Computed values

Q: What does r2SCAN give for NbSi2C3 (space group Imm2)?
A: The formation energy from the elements is 0.00 eV atom⁻¹.

Q: What does r2SCAN give for CuAuBa₂ (space group #160)?
A: The minimum optical phonon frequency ω_min at the Γ point (imaginary modes negative) is 47.02 cm⁻¹.

Q: What does PBEsol give for Nb2GaAl3 (space group R-3m)?
A: The cell volume per atom is 15.4 Å³/atom.

Task: estimate the HSE06 result for NiIrRu₂ (space group #25).
Answer: density of electronic states g(E) within roughly 0.2 eV on either side of the Fermi level 0.875 states/eV per atom and ⟨vF⟩ 4.376 10⁵ m/s

Q: What does SevenNet-l3i5 (machine-learned potential) give for TiPt5 (space group Cmmm)?
A: The formation energy from the elements is -0.66 eV atom⁻¹.

Task: estimate the PET-OMAD-S (machine-learned potential) result for LiNaTeO₄ (space group #82) (uniaxially strained by +1.6% along [110]).
Answer: cell volume per atom 16.8 Å³/atom

Q: What does PBEsol give for TiHf₂Si₆ (space group #21)?
A: The density of electronic states g(E) within roughly 0.2 eV on either side of the Fermi level is 0.390 states/eV per atom, the Voigt–Reuss–Hill shear modulus is 110.7 GPa, the VRH-averaged elastic modulus E is 266.4 GPa, the Hill-averaged Poisson ratio is 0.203, the aggregate compressional wave velocity VP is 6.524 km s⁻¹ and the transverse sound velocity vt of the polycrystalline aggregate is 3.983 km s⁻¹.

Q: What does r2SCAN give for V₃WS₆Te₂ (space group #156)?
A: The net spin moment is 0.24 μ_B/atom.

Q: What does HSE06 give for B1 lead monoselenide?
A: The Γ-point frequency of the computational cell's topmost phonon branch is 150.1 cm⁻¹.

Task: estimate the HISS result for Al₆Zn₂Ni (space group #189).
Answer: minimum optical phonon frequency ω_min at the Γ point (imaginary modes negative) 88.36 cm⁻¹

Q: What does PET-OMat-S (machine-learned potential) give for AuPdHf₂ (space group #225)?
A: The minimum optical phonon frequency ω_min at the Γ point (imaginary modes negative) is 33.87 cm⁻¹.

Task: estimate the PBEsol result for Pb₄CaSe₄S (space group #87).
Answer: electron effective mass 0.23 m_0

Measurements on CdF2 (Fm-3m) find a static permittivity of 8.33 (300 K, at 0.1-10 MHz).
Q: What does PBEsol give for CdF2 (space group P42/mnm)?
A: The low-frequency dielectric constant is 7.6.

Task: estimate the r2SCAN result for Cd6BeS7 (space group R3m).
Answer: formation energy from the elements -0.81 eV atom⁻¹

Q: What does PET-OMAD-S (machine-learned potential) give for tungsten tetraboride (space group #194) (remark: without LO-TO splitting)?
A: The highest-frequency Γ mode without LO–TO splitting is 926 cm⁻¹.

Q: What does SevenNet-l3i5 (machine-learned potential) give for BaCuAlSi2 (space group I-4m2)?
A: The cell volume per atom is 20.3 Å³/atom.

Task: estimate the PBEsol result for AlPt₂MgCa (space group #119) (remark: without LO-TO splitting).
Answer: highest-frequency Γ mode without LO–TO splitting 339 cm⁻¹

Task: estimate the r2SCAN result for InGaAl2N4 (space group I-4) (+1.5% biaxial strain in the (001) plane).
Answer: theoretical lowest direct band-gap energy E_dir 2.452 eV

Task: estimate the PET-OMat-S (machine-learned potential) result for AlGaB₂AsP₃ (space group #6).
Answer: cell volume per atom 16.7 Å³/atom

Task: estimate the WC result for PbBaSe₂ (space group #166) (remark: doubtful: it includes the strain energy of another functional's geometry).
Answer: formation energy from the elements -1.27 eV atom⁻¹

Experiment gives Ag2PbO2 (C2/c) a volume of 17.30 Å³/atom (diffraction).
Q: What does r2SCAN give for Ag2PbO2 (space group C2/c)?
A: The cell volume per atom is 17.7 Å³/atom.

Q: What does PET-OMat-S (machine-learned potential) give for Mn₃Al₂Hf (space group #123) (remark: doubtful: it relaxed to a cell whose proportions differ from the given one's by over 8%; without LO-TO splitting)?
A: The highest-frequency Γ mode without LO–TO splitting is 304 cm⁻¹.

Task: estimate the HSE06 result for Ruddlesden–Popper Ti₂Sr₃O₇ (+1.6% biaxial strain parallel to (001)).
Answer: theoretical lowest direct band-gap energy E_dir 3.677 eV

Q: What does r2SCAN give for Ca2Zn2O2SeTe (space group P3m1) (remark: doubtful)?
A: The c-axis phonon thermal conductivity κph at T = 300 K is 2.575 W/m·K.